1. Ge3Sn (P-4m2): MACE-MPA-0 (machine-learned potential) formation energy 0.04 eV per atom
2. orthorhombic In$_{3}$BP$_{2}$As$_{2}$ (No. 25): DFT (LDA) lowest optical-branch frequency at the BZ center (negative for an imaginary mode) 48.07 cm-1
3. rhombohedral ordered PdSi$_{0.25}$Ge$_{0.75}$ (No. 146): PET-OMat-S (machine-learned potential) incompressibility 120 GPa
4. InGaO3 (R-3), +1.12% shear strain between [1-100] and [11-20]: DFT-PBE (remark: doubtful) reciprocal of the direction-averaged inverse hole effective mass 1.710 mₑ
5. tetragonal CaNi$_{4}$Al$_{8}$ (No. 139): DFT-PBE unit-cell edge length a 8.608 Å, unit-cell edge length c 5.093 Å
6. BaSrHf2O6 (P4/mmm): PW91 (remark: doubtful) reciprocal of the direction-averaged inverse hole effective mass 1.244 mₑ
7. rhombohedral KCo$_{3}$Al$_{8}$O$_{17}$ (No. 160): DFT-r2SCAN max. atomic spin moment m$_{s}$ 0.000 Bohr magnetons
8. orthorhombic SnPbGe$_{2}$ (No. 25): DFT-PBEsol calculated density 6.515 g/cm^3, mean nearest-neighbour distance 2.617 Å, unit-cell edge length a 4.303 Å, length of lattice vector b 4.408 Å, unit-cell edge length c 6.331 Å, mean Pb-site bond distance (CN = 4) 2.791 Å
9. Sc3AlN4 (Pmmm): DFT-r2SCAN unit-cell edge length a 3.107 Å, length of lattice vector b 4.451 Å, unit-cell edge length c 6.212 Å, calculated density 4.211 g/cm^3, mean nearest-neighbour distance 2.166 Å, shortest N nearest-neighbour distance 2.123 Å
10. hexagonal HfS$_{2}$ (hafnium disulfide) (No. 186): PBE0@PBE calculated electronic band gap 2.52 eV; vs experiment: HfS2 (P-3m1): band gap 1.9 eV
11. monoclinic Mg$_{2}$Zn$_{3}$CdO$_{6}$ (No. 8): HSE06@PBE calculated direct gap E$_{g}$,dir 2.868 eV
12. Cu3Au-type Ni$_{3}$Mn, (111) in-plane biaxial strain of -0.5%: DFT-PBEsol volume per atom 10.7 A^3/atom; vs experiment: unstrained Ni3Mn (Pm-3m): volume 11.60 Å³/atom (diffraction)
13. M'-yttrium tantalate, Pc before optimization: DFT (LDA) energy difference ΔE with respect to the P2/c phase 0.00 meV per atom
14. monoclinic MnCoTe$_{2}$S$_{2}$ (No. 6): PET-OMat-S (machine-learned potential) incompressibility 115 GPa
15. trigonal In$_{2}$Ga$_{2}$Se$_{3}$Te (No. 156), strained +1.5% in shear between [1-100] and [0001]: DFT (LDA) calculated electronic band gap 0.00 eV
16. LiSbTe2 (P-3m1), -3% uniaxial strain along [0001], other dimensions held: vdW-DF-cx (remark: without LO-TO splitting) maximum zone-center phonon frequency (no LO-TO splitting) 292 cm-1
17. WMoS$_{3}$Se, free-standing 2D crystal: GLLB-SC (remark: doubtful) reciprocal of the direction-averaged inverse hole effective mass 0.489 mₑ
18. orthorhombic W$_{2}$O$_{5}$ (tungsten pentoxide) (No. 65): optB88-vdW calculated electronic band gap 0.00 eV
19. trigonal Zr$_{2}$N$_{2}$S (No. 164), (11-20) in-plane biaxial strain of -2.4%: DFT-PBEsol lowest optical-branch frequency at the BZ center (negative for an imaginary mode) 165.0 cm-1
20. cubic VRuSi (No. 216): MACE-MPA-0 (machine-learned potential) G$_{H}$ 56.82 GPa, Young's modulus (Voigt–Reuss–Hill average) 154.6 GPa, elastic constant C$_{11}$ 255.6 GPa, elastic constant C$_{12}$ 148.6 GPa, elastic constant C$_{44}$ 59.15 GPa, polycrystalline Poisson's ratio ν (Hill average) 0.360
21. MoReSe$_{3}$S, free-standing 2D crystal, uniaxially strained by +2.4% along a shortest lattice vector, transverse dimensions unchanged: DFT-PBEsol E$_{vac}$ − E$_{F}$ 4.23 eV
22. monoclinic BaCrAlO$_{4}$ (No. 5): PBE+U max. atomic spin moment m$_{s}$ 2.920 Bohr magnetons
23. rhombohedral ordered Ba$_{0.25}$Sr$_{0.75}$F$_{2}$ (No. 166), (0001) in-plane biaxial strain of +1%: PET-MAD-S 1.6+D3(BJ) (machine-learned potential) E$_{strain}$ 1.260 meV per atom, direction-averaged in-plane stress σ$_{ip}$ (positive for tension) 1.181 GPa
24. rhombohedral PbSiGe$_{2}$ (No. 160), +2.4% axial strain in the [0001] direction: LAK calculated electronic band gap 0.00 eV